Simulation summary

Calculations on vysotskite (PdS) (P42/m) with BLYP yield a volume of 18.9 Å³ per atom. Experiment gives it a volume of 17.08 Å³/atom (diffraction).

With r2SCANh, we obtain for cesium tin iodide (CsSnI3) (Pnma, no. 62) (remark: it relaxed far from the starting structure) a volume of 47.1 Å³ per atom. Experiment gives it a volume of 43.59 Å³/atom (300 K, diffraction).

With revPBE+D3, we obtain for BaV2O5(SeO3) (Pnma) a volume of 14.3 Å³ per atom. As measured, it has a volume of 14.02 Å³/atom (296 K, diffraction).

With r2SCAN+D3, we obtain for beta-NaFeO2-type lithium gallium selenide a volume of 22.9 Å³ per atom. As measured, it has a volume of 22.98 Å³/atom (diffraction).

With BLYP, we obtain for C54 titanium disilicide a volume of 15.0 Å³ per atom. Measurements on TiSi2 (Fddd) find a volume of 14.14 Å³/atom (diffraction).

With AM05, we obtain for spinel-type potassium tetracyanocadmate a volume of 24.9 Å³ per atom. Experiment gives it a volume of 24.06 Å³/atom (diffraction).

Calculations on B20 PtAl (P213) with DFT (PBEsol) yield a volume of 14.4 Å³ per atom.

Calculations on LiEuPSe4 (Ama2) with r2SCANh yield a volume of 26.2 Å³ per atom.